Calculations on rhombohedral W-Mo compound W4Mo [R-3m, no. 166] with EAM (force field) yield a volume of 16 Å³/atom. With rVV10, we obtain for zinc-blende aluminium arsenide (at 2 GPa) a volume of 23 Å³/atom. Experiment gives AlAs (F-43m) at ambient pressure a volume of 22.67 Å³/atom (diffraction). Calculations on CdIrSi3 [I4mm] with PET-MAD-S 1.6 (machine-learned potential) yield a volume of 16 Å³/atom. With DFT (PBE), we obtain for D022 titanium trialuminide [I4/mmm, no. 139] a volume of 16 Å³/atom. Calculations on wurtzite aluminium nitride (+1.5% biaxial strain in the (0001) plane) with DFT (PBEsol) yield a volume of 11 Å³/atom. In the lab, unstrained AlN (P63mc) shows a volume of 10.43 Å³/atom (diffraction). Calculations on rock-salt magnesium monoxide (+1.6% uniaxial strain along [001]) with rev-vdW-DF2 yield a volume of 10 Å³/atom. Measurements on unstrained MgO (Fm-3m) find a volume of 9.35 Å³/atom (300 K, diffraction). With r2SCAN meta-GGA, we obtain for LaCo2B2 [I4/mmm] (+1% uniaxial strain along [001]) a volume of 13 Å³/atom. With DFT-LDA, we obtain for L12 NbIr3 a volume of 14 Å³/atom. As measured, it has a volume of 14.75 Å³/atom (diffraction). With GFN1-xTB (tight binding), we obtain for body-centered cubic columbium (at 6 GPa) a volume of 18 Å³/atom. As measured, Nb (Im-3m) at ambient pressure has a volume of 18.56 Å³/atom (diffraction). With PET-OMAD-S (machine-learned potential), we obtain for α-TiPt a volume of 15 Å³/atom. In the lab, TiPt (Pm-3m) shows a volume of 16.26 Å³/atom (diffraction). With DFT (PBE), we obtain for NiAs-type IrSn [P63/mmc, no. 194] (+0.8% biaxial strain in the (0001) plane) a volume of 20 Å³/atom. In experiments on unstrained IrSn (P63/mmc), the volume is 19.05 Å³/atom (diffraction). Calculations on Nb2CIn MAX phase with DFT (PBEsol) yield a volume of 15 Å³/atom.